Simulation summary

In experiments on unstrained ZnO (P63mc), the volume is 11.80 Å³/atom (diffraction). PET-OMAD-S (machine-learned potential) gives zincite (ZnO) (+2% [0001] uniaxial strain) an average volume per atom of 11.9 Å^3/atom. PET-OMAD-S (machine-learned potential) gives SbInS2Te (space group #44) (remark: without LO-TO splitting) a highest phonon wavenumber at q = 0 (without LO–TO splitting) of 313 cm^-1. PET-OMAD-S (machine-learned potential) gives CoPtSi2 (space group P21) (+0.75% biaxial strain in the (010) plane) an average volume per atom of 12.5 Å^3/atom. DFT-PBEsol gives Na2TaNbO6 (space group R3) (-0.5% uniaxial strain along [0001]) (remark: doubtful) a hole conductivity effective mass (directional harmonic mean) of 3.256 m₀. HSE06@PBE predicts that HAlO2 (space group #205) has a calculated band gap of 7.33 eV. DFT-PBEsol predicts that paraelectric LiNbO3 (3 GPa) (remark: doubtful) has a hole conductivity effective mass (directional harmonic mean) of 1.723 m₀. DFT-PBEsol predicts that ScGaO3 (space group P63cm) has an arithmetic mean of the Voigt and Reuss shear moduli of 86.73 GPa, an isotropic Young's modulus in the Voigt–Reuss–Hill (VRH) scheme of 225.9 GPa, a stiffness matrix element C11 of 279.4 GPa, a stiffness matrix element C12 of 143.7 GPa, a stiffness matrix element C13 of 137.3 GPa and a stiffness matrix element C33 of 323.4 GPa. DFT-PBE gives GaAlSe3 (space group #8) a hole conductivity effective mass (directional harmonic mean) of 0.874 m₀. DFT-PBE gives Fe2PtPd (space group #123) (without spin polarization) a density of electronic states g(E) within roughly 0.4 eV on either side of the Fermi level of 2.228 states/eV per atom and a relative energy vs. the run started from ferromagnetic order of 795.0 meV per Fe atom. DFT (LDA) predicts that YScIn2N4 (space group #10) has an average volume per atom of 12.4 Å^3/atom. r2SCAN+D3(BJ) gives HfSnS2Se2 (space group #156) (-1.5% [11-20] uniaxial strain) a lowest ω_opt(Γ) (< 0 if imaginary) of 18.89 cm^-1. DFT-PBE predicts that PdIrGeSi (space group #31) has a formation energy of -0.52 eV/atom. DFT-PBE gives Lu2Ge2O5 (space group #164) (1.5 GPa) a lattice parameter along the a axis of 3.390 Å, a mean nearest-neighbor separation of 2.264 Å, a d_min(Ge–first shell) of 2.389 Å and a longest Ge bond length in the first coordination shell of 2.414 Å. MACE-MPA-0 (machine-learned potential) gives ordered PtIn1.5Ga0.5 (space group #115) (uniaxial strain ∥ [100]: +2%, transverse dimensions constant) a total energy per atom referenced to zero strain of 3.159 meV per atom and a uniaxial normal stress (compression negative) of 2.310 GPa. r2SCAN+rVV10 predicts that YPbPS (space group #123) (-1.5% isotropic strain within the (001) plane) (remark: doubtful) has a density of electronic states g(E) within roughly 0.2 eV on either side of the Fermi level of 0.039 states/eV per atom. DFT-PBE predicts that rutile-type TaO2 has a density of electronic states g(E) within roughly 0.2 eV on either side of the Fermi level of 0.394 states/eV per atom. PBE0@PBE predicts that ordered ZnS0.875Se0.125 (space group #156) (+3% [0001] uniaxial strain) has a calculated band gap of 3.38 eV. DFT-PBE gives In2GaAs3 (space group #119) a bulk modulus B of 52 GPa. DFT (LDA) predicts that NaLiCl2 (space group P4/mmm) has a formation energy of -2.10 eV/atom. hybrid DFT (HSE06) predicts that TiTaO4 (space group P-421m) (-1.5% biaxial strain in the (001) plane) has a net magnetization of 0.17 μB per atom. PET-OMat-S (machine-learned potential) gives CoNiB2 (space group #31) an arithmetic mean of the Voigt and Reuss shear moduli of 121.8 GPa, an isotropic Young's modulus in the Voigt–Reuss–Hill (VRH) scheme of 318.6 GPa, a Poisson's ratio (Voigt–Reuss–Hill average) of 0.308, a longitudinal sound speed in the polycrystalline material of 7.737 km/s, a transverse acoustic velocity vT in polycrystalline form of 4.076 km/s and an elastic-constant Debye temperature TD of 681.7 K. DFT-PBEsol predicts that YAlN2 (space group #156) has an average volume per atom of 11.3 Å^3/atom. GW (G0W0 from PBEsol) gives ordered In0.5Al0.5P0.5Sb0.5 (space group #115) a calculated band gap of 0.59 eV. AM05 gives HfZr2N3 (space group #187) (+1% isotropic strain within the (0001) plane) a density of electronic states g(E) within roughly 0.4 eV on either side of the Fermi level of 0.238 states/eV per atom. DFT-PBEsol predicts that Zn3S2Se (space group P3m1) has an average volume per atom of 20.3 Å^3/atom. PET-OMat-S (machine-learned potential) gives CoAgAl2 (space group P4/mmm) (-3.6% biaxial strain in the (001) plane) a total energy per atom referenced to zero strain of 11.10 meV per atom and a ⟨σ∥⟩ (tension positive) of -3.691 GPa. DFT (r2SCAN) predicts that NaAuRe2O8 (space group #82) has an average volume per atom of 13.9 Å^3/atom. DFT-PBE gives SrI2 (space group #62) (uniaxial strain ∥ [100]: +1.5%, transverse dimensions constant) a total energy per atom referenced to zero strain of 0.543 meV per atom and a uniaxial normal stress (compression negative) of 0.285 GPa. MACE-MPA-0 (machine-learned potential) predicts that ordered Si0.5Ge2.5N4 (space group #166) (+6.75% [11-20]/[1-100] shear strain) has a total energy per atom referenced to zero strain of 24.78 meV per atom and a shear stress of 11.93 GPa. DFT (LDA) predicts that inverse perovskite Ca3SnO (uniaxial strain ∥ [001]: +2.25%, transverse dimensions constant) (remark: without LO-TO splitting) has a highest phonon wavenumber at q = 0 (without LO–TO splitting) of 325 cm^-1. PET-MAD-S 1.6 (machine-learned potential) gives Ga6PAs2Sb3 (space group #6) (uniaxial strain ∥ [001]: +1.5%, transverse dimensions constant) a total energy per atom referenced to zero strain of 2.019 meV per atom and a uniaxial normal stress (compression negative) of 1.680 GPa. DFT-PBE gives InGaZnO4 (space group #160) (-1.5% isotropic strain within the (0001) plane) an average volume per atom of 11.9 Å^3/atom.